First-principles data

Task: estimate the r2SCAN+D4 result for monoclinic BiSbO2S (P2_1/m, monoclinic).
Answer: E_f -1.08 eV per atom

Q: What does r2SCAN give for rhombohedral In2Zr3N2 (R-3m, rhombohedral)?
A: The E_f is -1.19 eV per atom.

Task: estimate the r2SCAN+rVV10 result for MgCdBe2Te4 (Pc).
Answer: E_f -0.59 eV per atom

Task: estimate the r2SCAN result for tetragonal Cr5B4 (P4_2/mmc, tetragonal).
Answer: E_f -0.33 eV per atom

Task: estimate the r2SCAN result for orthorhombic Al4RhRa (Pmma, orthorhombic).
Answer: E_f -0.52 eV per atom

Task: estimate the r2SCAN+rVV10 result for orthorhombic Al2CdTe4 (Pmn2_1, orthorhombic).
Answer: E_f -0.54 eV per atom

Task: estimate the r2SCAN+rVV10 result for rhombohedral MgCs4Cl6 (R-3c, rhombohedral).
Answer: E_f -2.33 eV per atom

Q: What does HSE06 give for rhombohedral VTiO3 (R3c, rhombohedral)?
A: The E_f is -2.96 eV per atom.

Q: What does r2SCAN give for orthorhombic ZrCuCsSe2S (Cmcm, orthorhombic)?
A: The E_f is -1.40 eV per atom.

Q: What does r2SCAN+rVV10 give for wurtzite GaSb (P6_3mc, hexagonal)?
A: The E_f is -0.19 eV per atom.
Experiment gives GaSb (F-43m) a formation enthalpy of -41.9 kJ/mol.

Task: estimate the r2SCAN result for cubic ZnCa3O4 (I-43m, cubic).
Answer: E_f -2.75 eV per atom

Task: estimate the PBEsol result for hexagonal Pb3Zr6C4 (P-6m2, hexagonal).
Answer: E_f -0.75 eV per atom

Task: estimate the r2SCAN result for cubic Al6Cd4O13 (I-43m, cubic).
Answer: E_f -2.56 eV per atom

Q: What does r2SCAN+rVV10 give for monoclinic Se7S2 (C2, monoclinic)?
A: The E_f is 0.02 eV per atom.

Task: estimate the r2SCAN result for tetragonal LaB3N (I4/mmm, tetragonal).
Answer: E_f -0.93 eV per atom

Q: What does r2SCAN give for NiPd4 (I4/m)?
A: The E_f is 0.01 eV per atom.

Q: What does r2SCAN give for rhombohedral Ga2Ti2O (R-3m, rhombohedral)?
A: The E_f is -1.19 eV per atom.

Q: What does r2SCAN give for CsLuAu2Sb2 (P63/mmc)?
A: The E_f is -0.74 eV per atom.

Task: estimate the r2SCAN result for Fe15Co12Cu2Ga3 (R-3m).
Answer: E_f -0.12 eV per atom

Q: What does r2SCAN+rVV10 give for PdPS (Pbcn)?
A: The E_f is -0.51 eV per atom.

Task: estimate the r2SCAN result for Ni5Be4Zn (R-3m).
Answer: E_f -0.37 eV per atom

Q: What does r2SCAN+rVV10 give for orthorhombic Mg3GeS4 (Cmmm, orthorhombic)?
A: The E_f is -1.28 eV per atom.

Task: estimate the HSEsol result for tetragonal TaScN (P4/nmm, tetragonal).
Answer: E_f -1.42 eV per atom

Task: estimate the r2SCAN+U result for orthorhombic Ni2Li3SbO6 (Fddd, orthorhombic).
Answer: E_f -1.84 eV per atom

Q: What does r2SCAN give for monoclinic ZnCaLiSiC6 (Cm, monoclinic)?
A: The E_f is -0.16 eV per atom.

Q: What does HSE06 give for Zn(OH)F (Pnma)?
A: The E_f is -1.76 eV per atom.

Task: estimate the r2SCAN+rVV10 result for L12 Ni3Ge (Pm-3m, cubic).
Answer: E_f -0.26 eV per atom
In the lab, Ni3Ge (Pm-3m) shows a formation enthalpy of -117 kJ/mol.

Q: What does r2SCAN give for tetragonal HgCuPd6RhRuSc10 (P4mm, tetragonal)?
A: The E_f is -0.77 eV per atom.

Q: What does r2SCAN give for monoclinic PdRbCsTeO5 (P2_1/m, monoclinic)?
A: The E_f is -1.29 eV per atom.

Q: What does r2SCAN give for Ba2Sc2GeO3 (P4/nmm)?
A: The E_f is -2.50 eV per atom.

Task: estimate the r2SCAN result for tetragonal TiSiS (P4/nmm, tetragonal).
Answer: E_f -1.07 eV per atom

Q: What does r2SCAN+rVV10 give for trigonal In2Mg3Cl8 (P-3m1, trigonal)?
A: The E_f is -1.81 eV per atom.